Calculated properties

Compound	Symmetry	System	Functional	Computed maximum gap around the Fermi energy [eV]	Computed gap between the highest occupied and lowest unoccupied levels [eV]	expt.
ordered Mg0.5Zn0.5O	No. 156	Sn at the Zn position (Sn_Zn) (site 3 of 4), 1-in-12 replacement	HSE06@PBE	2.007	2.007	Mg0.5Zn0.5O (alloy, P63mc): band gap = 4.5 eV (film)
MgZn5S6	No. 156	Se at the S position (Se_S) (site 4 of 6), 1-in-18 replacement	PBE+D3(BJ)	2.041	2.041	-
MgZn2O3	No. 186	Ni at the Zn position (Ni_Zn) (site 1 of 2), 1-in-12 replacement	PBEsol	0.622	0.000	MgZn2O3 (alloy, P63mc): band gap = 3.99 eV (film, optical transmission)
InF3	R-3c	neutral O interstitial, 32-atom cell	HSE06@PBE	4.516	4.516	undoped InF3 (R-3c): band gap = 8.2 eV